When CsMgRhCl6 in P312 is calculated with LDA (remark: doubtful: it includes the strain energy of another functional's geometry), the formation enthalpy is -1.56 eV/atom. We ran r²SCAN on PbCd2SeTe2 in Cm (+0.75% uniaxial strain along [010]) (remark: without LO-TO splitting) and found that its top zone-centre optical mode is 179 cm^-1. When Lu2O4Sr in Fd-3m, #227 is calculated with SOGGA, the mean atomic volume is 15.6 Å³/atom. When Ca4F4STe in C2/m, #12 is calculated with PBEsol, the mean atomic volume is 19.2 Å³/atom. When Be4SO3 in Cm is calculated with HSE12s, the calculated electronic band gap is 3.95 eV. We ran HSE06+BSE on O8Sr6Zr in Fm-3m, #225 (+4.5% uniaxial strain along [111]) and found that its index of refraction n at a wavelength of 589 nm accounting for electron-hole attraction is 1.975. We ran PET-OMat-S (machine-learned potential) on Ba2O6PtZr in Fm-3m, #225 and found that its longitudinal sound speed in the polycrystalline material is 5.933 km/s, its speed of sound (shear waves, polycrystal) is 3.319 km/s and its Debye temperature from elastic wave velocities is 454.0 K. When L12 NbRh3 is calculated with HSE06, the mean atomic volume is 14.2 Å³/atom. As measured, it has a volume of 14.43 Å³/atom (diffraction).